Calculated properties

r²SCAN predicts that Nb5Ge [Cmmm] has an a of 4.428 Å, a lattice parameter b of 13.62 Å, a lattice parameter c of 3.474 Å, a calculated density of 8.512 g/cm3 and a mean nearest-neighbour distance of 2.801 Å.
r²SCAN gives PbS [P2_1/m] (at p = 1.5 GPa) (remark: without LO-TO splitting) a highest optical phonon frequency at Γ of 267 cm^-1. As measured, PbS (Fm-3m) at ambient pressure has a highest zone-centre phonon of 65 cm⁻¹ (at 300 K).
HLE16 predicts that Cs3AuSeS [R3c] has an average electronic part of the relative permittivity of 2.894, a n∞ (orientational average) of 1.701 and a signed birefringence (nε − nω) of 0.215.
r2SCAN+D3(BJ) predicts that SSeZr [P2_1/m] has an E_form of -1.72 eV/atom.